DFT results

Formula & Symmetry & Case & Functional & Remark & Result & experimental value \\
\hline
Mo & Im-3m & - & optB88-vdW & - & magnetic moment 0.00 μB per atom & - \\
D022 VPt$_3$ & I4/mmm & - & BLYP & - & spin moment of V 1.05 μB; spin moment of Pt 0.06 μB & VPt3 (phase not stated): ordered moment 1 μB (for V, 1.7 K, atomically ordered) \\
antifluorite magnesium germanide & Fm$\bar{3}$m & using the r²SCAN-relaxed structure & HSE06 hybrid DFT & on the structure from r²SCAN & electronic permittivity 13.4 & electronic permittivity 13.9 \\
monoclinic Li$_2$In$_2$SiS$_6$ & Cc & - & DFT (PBEsol) & - & formation energy -0.88 eV per atom & - \\
tetragonal diiron arsenide & P4/nmm & - & vdW-DF2 & - & spin moment of Fe 2.66 μB & ordered moment 1.28 μB (for Fe, neutron diffraction) \\
Na6Si3OS8 & P21/c & on the r2SCAN structure & HSE06 hybrid DFT & - & calculated least direct gap 4.68 eV & - \\
C15 ZrZn$_2$ & - & - & r2SCAN meta-GGA & - & spin moment of Zr 0.70 μB & - \\
brannerite-type MgV2O6 & C2/m & - & BLYP & it relaxed far from the starting structure & calculated band gap 2.41 eV & - \\
TiOBr & Pmmn & - & PBE+D3 & - & spin moment of Ti 0.00 μB & - \\
α-Cd3P2 & P42/nmc & - & LAK & - & volume 25.1 Å³ per atom & Cd3P2 (Pn-3m): volume 22.25 Å³/atom (diffraction) \\
chalcopyrite copper indium sulfide & - & - & r²SCAN0 & the highest polar mode's & TO phonon at Γ 334 cm⁻¹ & - \\
alpha-Zn3P2 & P42/nmc & on the r2SCAN structure & evGW0 & - & calculated band gap 1.29 eV & band gap 1.5 eV (tetragonal, direct) \\
monoclinic Re$_4$Si$_7$ & Cm & - & vdW-DF-cx & - & lattice constant a 23.154 Å; lattice constant b 3.143 Å; lattice constant c 8.307 Å; cell angle β 92.74 degrees & - \\
A15 V3Si & Pm-3n & - & rVV10 & - & bulk modulus 197 GPa & bulk modulus 176 GPa (300 K) \\
PdCrO2 & R-3m & - & rev-vdW-DF2 & - & elastic constant C33 512 GPa; elastic constant C44 48.4 GPa; elastic constant C66 59.3 GPa & - \\
triclinic LiAl(PO$_4$)(OH) & P$\bar{1}$ & - & B3LYP & - & static dielectric constant 7.2 & - \\
orthorhombic CsHoZnTe$_3$ & Cmcm & lattice parameters and atomic positions from r2SCAN+rVV10 & LAK & 4f levels left out & calculated least direct gap 1.83 eV & band gap 2.12 eV (approximate value) \\
antifluorite potassium telluride & - & - & HSE06+D3 & - & lattice constant a 7.967 Å & a = 8.152 Å (antifluorite) \\
beta-manganese monoboride & - & - & revPBE+D3 & - & formation energy -0.58 eV per atom & formation enthalpy -0.3903 eV/atom (298 K) \\
cubic zinc cobaltite & Fd$\bar{3}$m & - & r²SCANh & - & volume 9.3 Å³ per atom & - \\
monoclinic boron sulfide & P2$_1$/c & - & revPBE+D3 & - & lattice constant a 3.757 Å; lattice constant b 10.637 Å; lattice constant c 18.550 Å; cell angle β 99.74 degrees & - \\
HgIn2Te4 & I-42m & on the r2SCAN+rVV10 structure & PBE0 & - & calculated least direct gap 1.78 eV & band gap 0.9 eV (defect stannite, single crystal, 300 K, direct, E perpendicular to c, electroreflectance) \\
beta-gallium oxide & C2/m & - & HSEsol & - & formation energy -2.05 eV per atom & formation enthalpy -1089 kJ/mol (298.15 K) \\
hexagonal rhenium tetraboride & P6$_3$/mmc & - & B3LYP & - & volume 8.1 Å³ per atom & - \\
AlB2-type ScB2 & P6/mmm & - & MS2 & - & elastic constant C33 391 GPa; elastic constant C44 195 GPa; elastic constant C66 244 GPa & - \\
zabuyelite (Li2CO3) & C2/c & - & HSE06 hybrid DFT & - & volume 9.8 Å³ per atom & volume 9.74 Å³/atom (diffraction) \\
rhombohedral thallium bismuth telluride & R$\bar{3}$m & - & optB86b-vdW & - & calculated band gap 0.33 eV & - \\
K2CuNbS4 & Fddd & on the r2SCAN+rVV10 structure & DD-r²SCANH with spin-orbit coupling & - & calculated least direct gap 3.93 eV & - \\
orthorhombic potassium ferrite & Pbca & - & HSE06 hybrid DFT & - & calculated band gap 4.76 eV & - \\
rock-salt LaTe & Fm-3m & - & r2SCAN meta-GGA & - & cohesive energy 4.94 eV per atom & - \\
half-Heusler hafnium nickel tin & - & - & LAK & - & volume 19.6 Å³ per atom & volume 18.77 Å³/atom (diffraction) \\
chalcopyrite zinc tin arsenide & I$\bar{4}$2d & - & HSEsol & - & formation energy -0.25 eV per atom & formation enthalpy -58.6 kJ/mol, or -0.152 eV/atom \\